Simulation summary

When a (100)-oriented TiNbO₄ surface in No. 119 (3.9 Å film) is calculated with PBEsol (remark: doubtful: it includes the strain energy of another functional's geometry), the γ_surf is 0.61 J m⁻².
When ZrTiSe4 in P2/m is calculated with PBE+D3(BJ), the ΔE_f is -1.22 eV/atom.
We ran PBE+D3(BJ) on an atomically thin sheet of In₆Se₅S in No. 8 (1 layer) (remark: doubtful) and found that its ionization energy is 6.06 eV.
As measured, Sm (P63/mmc) has a volume of 33.79 Å³/atom (diffraction). When Sm in P63/mmc is calculated with PBE, the cell volume per atom is 38.6 Å3/atom.
When a (001)-oriented film of Cu₃Al₂ (about 10 Å thick ({103} on the underlying tetragonal axes), with Sn for the outermost Al) is calculated with PW91 (remark: doubtful), the DOS within ~0.2 eV of E_F is 0.304 states/eV per atom.
When the (11-20) surface of HfTiC in R3m (4.7 Å film) is calculated with SevenNet-0 (machine-learned potential), the γ_surf is 2.33 J m⁻².
When HfZr₃N₄ in No. 187 is calculated with PET-OMAD-S (machine-learned potential), the cell volume per atom is 11.6 Å3/atom.
We ran PBE on a (111)-oriented bcc elemental iron surface (12.1 Å film) and found that its magnetic moment per atom is 2.28 μ_B/atom.